Calculated properties

TaVSe₅ [Pm, #6]
functional: PBE
computed band gap: 0.33 eV

CdSn2GeO4 [Cm]
functional: rev-vdW-DF2
heat of formation: -1.20 eV/atom

FeCoPt₂ [Fm3̄m, #225]
functional: PBE
remark: not the ground state
magnetic moment: 1.41 μ_B/atom

NaBaZrTaO₆ [F4̄3m, #216]
functional: LDA (VWN)
remark: doubtful
directional harmonic mean hole mass ⟨1/m_h*⟩⁻¹: 1.466 mₑ

VSeTe, ultrathin sheet
functional: LDA
remark: doubtful: it includes the strain energy of another functional's geometry
heat of formation: -0.42 eV/atom

Li4MnF7 [F-43m]
functional: PBEsol
maximum local spin moment: 3.626 μB

Cs₂PdC₂ [P3̄m1, #164], P = 2 GPa
functional: PBE+rVV10L
computed band gap: 1.65 eV

As2O5 [Fdd2], -1.2% biaxial strain in the (100) plane
functional: LDA
V/N: 13.8 A^3/atom
experimental value: unstrained As2O5 (P212121): volume 12.07 Å³/atom (diffraction)

Al₂GaBAs₄ [P4̄2m, #111], +2.4% biaxial strain parallel to (001)
functional: GFN1-xTB (tight binding)
strain energy: 7.132 meV atom⁻¹
⟨σ_∥⟩ (tension positive): 2.320 GPa

InSbSe₂ [P3m1, #156], same cell size and shape as AuSbSe₂
functional: AM05
mean density of states in a window of roughly ±0.2 eV centred on E_F: 0.797 states/eV per atom
average electron speed at the Fermi level: 3.001 10⁵ m/s

SnSi₄C₅ [P3m1, #156], +0.75% biaxial strain parallel to (0001)
functional: PBEsol
a-axis lattice constant: 3.203 Å
cell length c: 13.04 Å
density ρ: 4.173 g/cc
mean NN distance: 1.907 Å
minimum distance from Sn to its nearest neighbors: 2.057 Å
distance from Sn to its farthest first-shell neighbor: 2.189 Å

HgZnTe₂ [P6₃mc, #186]
functional: PET-MAD-S 1.6 (machine-learned potential)
V/N: 31.9 A^3/atom